{"formula": "cubic pyrochlore Ca2Nb2O7", "xc": "r²SCAN", "average volume per atom [A^3/atom]": 12.9, "experimental value": "volume 12.56 Å³/atom (diffraction)"}
{"formula": "Sb4 Se8 Sn1", "sg": "F-43m, #216", "case": "(110) surface", "xc": "r²SCAN+rVV10", "surface energy σ [J/m2]": 0.26}
{"formula": "BaPb(BO3)2", "sg": "R-3", "xc": "r²SCAN+rVV10", "ΔEf [eV per atom]": -2.37}
{"formula": "calcium gallium ruthenium oxide (Ca7GaRu16O48)", "sg": "P-31m, #162", "xc": "r²SCAN", "remark": "the magnetic order is undecided", "maximum magnetic moment on an individual atom [μ_B]": 1.40, "net magnetization [T]": 0.00, "absolute DOS spin polarization at EF [%]": 0.00, "ferromagnetic stabilization energy relative to the lowest competing magnetic order [meV per magnetic atom]": -119}
{"formula": "zirconium titanium nitride (ZrTi2N)", "sg": "Cmmm, #65", "xc": "r²SCAN, quasi-harmonic to first order", "average linear CTE at 300 K (r2SCAN) [×10⁻⁶ K⁻¹]": 5.9, "average linear thermal expansion coefficient from 300 to 1000 K calculated with r2SCAN [×10⁻⁶ K⁻¹]": 6.8, "average Grüneisen parameter at 300 K (r2SCAN)": 1.13, "αV BT (300 K, r²SCAN) [MPa/K]": 2.57}
{"formula": "Cl1 Sb1 Se2 Sn1", "sg": "C2/m, #12", "xc": "r²SCAN+rVV10", "incompressibility [GPa]": 29}
{"formula": "hafnium aluminum carbide (Hf4Al3C6)", "sg": "P63/mmc, #194", "xc": "HSE", "calculated E_gap [eV]": 0.00}
{"formula": "LaSiO", "sg": "P4/nmm", "xc": "r²SCAN", "average volume per atom [A^3/atom]": 20.7}
{"formula": "Ag2 Cd1 S1 Sn1 Te3", "sg": "Cm, #8", "case": "V_{S}^{×} center", "xc": "r²SCAN+rVV10", "total magnetic moment change ΔM upon vacancy formation [μ_B]": 0.00}
{"formula": "potassium iridium sulfide (KIrS2)", "sg": "R-3m, #166", "case": "V_{S}^{×} center", "xc": "r²SCANh", "total magnetic moment change ΔM upon vacancy formation [μ_B]": 0.00}
{"formula": "intermetallic Ti2Ta3Mo4", "sg": "I4/mmm, #139", "xc": "r²SCAN", "incompressibility [GPa]": 201}
{"formula": "calcium bismuth telluride (Ca2Bi2Te5)", "sg": "P-3m1, #164", "xc": "rev-vdW-DF2", "ρ_calc [g/cm^3]": 6.22, "energy above the convex hull of competing phases [meV per atom]": 18}
{"formula": "intermetallic Hf2Ir", "sg": "Fd-3m, #227", "case": "(210) surface", "xc": "r²SCAN", "surface energy σ [J/m2]": 2.18}
{"formula": "Ti2Ge3Si", "sg": "Pmma", "case": "dilute Pb solute", "xc": "r²SCAN", "lead heat of solution [eV]": 1.72, "solution energy of Pb referenced to its chemical potential at saturation [eV]": 1.72, "misfit volume of Pb [Å³]": 14.4}
{"formula": "platinum arsenide (PtAs)", "sg": "P-3m1, #164", "case": "Zn_{i} center", "xc": "r²SCAN", "Zn–host binding energy for a single guest atom [eV]": -0.07, "voltage for inserting one zinc atom [V]": -0.03, "lattice volume expansion due to a single zinc interstitial [Å³]": 6.2, "change in total cell magnetisation on addition of one zinc atom [μ_B]": 0.00}
{"formula": "intermetallic Cu8Au", "sg": "I4/mmm, #139", "xc": "r²SCAN", "average volume per atom [A^3/atom]": 12.2}